| crystal | symmetry | system | theory | remark | ΔH_f [eV/atom] | measured |
|---|---|---|---|---|---|---|
| Cd2I3Cl | R-3m | sheet, 1 layer | r2SCAN+D3(BJ) | - | -0.99 | - |
| CaAg | Cmcm | - | PET-MAD-S 1.6 (machine-learned potential) | - | -0.31 | formation enthalpy = -56 kJ/mol (alpha-TlI type, solution calorimetry) |
| CsRbAgSbCl6 | F-43m | - | PET-OMAD-S+D3(BJ) (machine-learned potential) | - | -1.39 | - |
| 3R-NbS2 | R3m | sheet, 1 layer | PBE+D3(BJ) | - | -1.06 | - |
| Ta2WCN2 | Amm2 | - | PET-OMAD-S (machine-learned potential) | - | -0.82 | - |
| MgHgS2 | R3m | - | PET-OMat-S (machine-learned potential) | - | -0.76 | - |
| Fe2Co4InAl | R-3m | - | GGA-PBEsol | - | -0.13 | - |
| In8Al2P6SbAs3 | Pm | - | PET-MAD-S 1.6 (machine-learned potential) | - | -0.38 | - |
| Lu2AlGaO6 | R3 | - | MACE-MPA-0 (machine-learned potential) | - | -3.16 | - |
| HfPtS2Se2 | Pm | sheet, 1 layer | optB88-vdW | - | -0.91 | - |
| GaAlP2 | Pmc21 | - | MACE-MPA-0 (machine-learned potential) | - | -0.52 | - |
| B4P3N | P-43m | - | GGA-PBEsol | doubtful: it includes the strain energy of another functional's geometry | -0.33 | - |
| IrCoSi2 | P21 | - | revPBE | doubtful: it includes the strain energy of another functional's geometry | -0.54 | - |
| GaNbS2Se2 | Pm | sheet, 1 layer | PET-OMAD-S+D3(BJ) (machine-learned potential) | - | -0.52 | - |
| In2AsSb | Pmn21 | - | GGA-PBE | - | -0.18 | - |
| MoSeTe | Pm | - | r2SCAN+D3(BJ) | - | -0.46 | - |